formula	space group	case	lab value	theory	atomic volume [Å³ per atom]
rhombohedral W6Ru7	R-3m, #166	-	-	r²SCAN	14.9
rhombohedral Pb2TiBiSe6	R-3, #148	-	-	r²SCAN	28.6
trigonal TiAs2O6F2	P-3m1, #164	-	-	rev-vdW-DF2	14.2
tetragonal La5Ag4Al	P4/mmm, #123	-	-	GGA-PBEsol	26.4
orthorhombic MnTe2	Cmce, #64	+0.8% biaxial strain in the (001) plane	unstrained MnTe2 (Pa-3): volume 27.89 Å³/atom (diffraction)	r²SCAN+rVV10	27.2
hexagonal LiNbO2	P63/mmc, #194	+3% uniaxial strain along [1-100]	unstrained LiNbO2 (P63/mmc): volume 9.66 Å³/atom (diffraction)	PET-OMAD-S (machine-learned potential)	9.6
tetragonal CoGe2	P42/mnm, #136	+1% biaxial strain in the (001) plane	-	GGA-PBEsol	16.4
orthorhombic In4CSeS	Imma, #74	-	-	PET-MAD-S 1.6 (machine-learned potential)	23.9